Simulation summary

rock-salt ScS, +3.6% [110] uniaxial strain / LDA / computed band-gap energy: 0.00 eV; vs lab value: unstrained ScS (Fm-3m): band gap 0 eV (metallic, no gap)
MgLi3Sc8 (Cm) / r2SCAN+D3(BJ) / computed band-gap energy: 0.00 eV